CaSO4 (space group F-43m, #216); SevenNet-0 (machine-learned potential); volume 25.8 Å³/atom; vs observed: CaSO4 (Cmcm): volume 12.76 Å³/atom (diffraction)
Zr2Fe3Ge (space group P63/mmc), +2% uniaxial strain along [0001]; PBE; volume 15.0 Å³/atom
WCrO6 (space group P4/mmm, #123), at a pressure of 6 GPa; PBEsol; density of states within about 0.2 eV of the Fermi level 0.412 states/eV per atom
TaVO5 (space group P2/m, #10); PBEsol; calculated band gap 0.31 eV
CuInF4 (space group Cmmm), +1.8% shear strain between [010] and [100]; PBE; mean distance to the nearest neighbour 2.144 Å; shortest distance from Cu to its first shell of neighbours 2.154 Å; longest distance from Cu to its first shell of neighbours 2.395 Å
ordered Mg0.5Zn0.5Br2 (space group Cmmm, #65); r2SCAN; calculated band gap 2.75 eV
hexagonal close-packed Tm; PET-OMat-S (machine-learned potential); volume 30.4 Å³/atom; vs observed: volume 30.10 Å³/atom (diffraction)
Co3Ni2Cu3Al8 (space group Pmm2, #25), at a pressure of 20 GPa; LDA (remark: doubtful: the smearing may have much effect on the result); net magnetic moment 0.00 μB/atom